DFT results

Calculations on B2 YIr (Pm-3m) with revPBE+D3 yield a volume of 19 A^3/atom. As measured, it has a volume of 19.65 Å³/atom (diffraction).
Calculations on Sr-åkermanite (strontium magnesium disilicate) with r²SCAN0 yield a volume of 14 A^3/atom. Experimentally, it has a volume of 13.81 Å³/atom (293 K, diffraction).
Calculations on GGG (gadolinium gallium garnet) with revPBE+D3 yield a volume of 12 A^3/atom. In experiments on it, the volume is 11.87 Å³/atom (diffraction).
With revTPSS, we obtain for hexagonal diiron phosphide a volume of 11 A^3/atom. Experimentally, it has a volume of 11.46 Å³/atom (diffraction).
With rVV10, we obtain for chrysoberyl (beryllium aluminate) a volume of 8 A^3/atom. As measured, it has a volume of 8.14 Å³/atom (diffraction).
With BLYP, we obtain for gallium fluoride (R3̄c) a volume of 13 A^3/atom. Measurements on GaF3 (R-3c) find a volume of 11.77 Å³/atom (293 K, diffraction).
Calculations on Ag5SbS4 (Cmc21) with HSEsol yield a volume of 20 A^3/atom. As measured, it has a volume of 21.06 Å³/atom (diffraction).
Calculations on RbPSe₆ (Pca2₁) with PBEsol yield a volume of 28 A^3/atom. Experimentally, RbPSe6 (Pca21) has a volume of 28.92 Å³/atom (293 K, diffraction).
Calculations on black orthorhombic cesium lead iodide with vdW-DF2 yield a volume of 52 A^3/atom. In experiments on it, the volume is 44.51 Å³/atom (295 K, diffraction).
With HSE06+D3, we obtain for Nb₃CuO₈ (P2₁/c) a volume of 11 A^3/atom. As measured, it has a volume of 11.67 Å³/atom (diffraction).
With PBEsol, we obtain for zircon-type gadolinium vanadate a volume of 14 A^3/atom. When GdVO4 (I41/amd) is measured, the volume is 13.86 Å³/atom (293 K, diffraction).
Calculations on BaV2O6·H2O (P212121) with AM05 yield a volume of 14 A^3/atom.
Calculations on sulvanite Cu3NbSe4 (P-43m) with vdW-DF3-opt2 yield a volume of 22 A^3/atom.
Calculations on Hg₃Bi₂S₂Cl₈ (C2/m) with revTPSS yield a volume of 27 A^3/atom. As measured, Hg3Bi2S2Cl8 (C2/m) has a volume of 26.40 Å³/atom (293 K, diffraction).
With LDA, we obtain for cubic barium fluoride a volume of 18 A^3/atom. Experiment gives it a volume of 19.86 Å³/atom (diffraction).
With r²SCAN+rVV10, we obtain for VCu₂RbS₄ (Ama2) a volume of 22 A^3/atom. In the lab, it shows a volume of 22.71 Å³/atom (293 K, diffraction).
Calculations on titanium trisulfide (P2₁/m) with revPBE+D3 yield a volume of 17 A^3/atom. Measurements on it find a volume of 18.12 Å³/atom (293 K, diffraction).
With PBEsol, we obtain for inverse spinel cobalt gallate (Imma) a volume of 10 A^3/atom.
Calculations on pyromorphite (lead chlorophosphate) with r²SCAN+rVV10 yield a volume of 15 A^3/atom. As measured, Pb5(PO4)3Cl (P63/m) has a volume of 15.14 Å³/atom (diffraction).
Calculations on SnSr₂Se₅ (P2₁2₁2) with LAK yield a volume of 29 A^3/atom. In experiments on it, the volume is 26.77 Å³/atom (293 K, diffraction).
Calculations on neodymium tetraboride (P4/mbm) with vdW-DF3-opt2 yield a volume of 11 A^3/atom. When it is measured, the volume is 10.56 Å³/atom (diffraction).
With vdW-DF2, we obtain for MgFe2O4 (Imma) a volume of 11 A^3/atom. In the lab, MgFe2O4 (P4122) shows a volume of 9.98 Å³/atom (diffraction).
With B3LYP, we obtain for CdI2-type hafnium ditelluride (remark: it relaxed far from the starting structure) a volume of 55 A^3/atom.
With HSE06, we obtain for Sn₃Lu₅ (P6₃/mcm) a volume of 27 A^3/atom.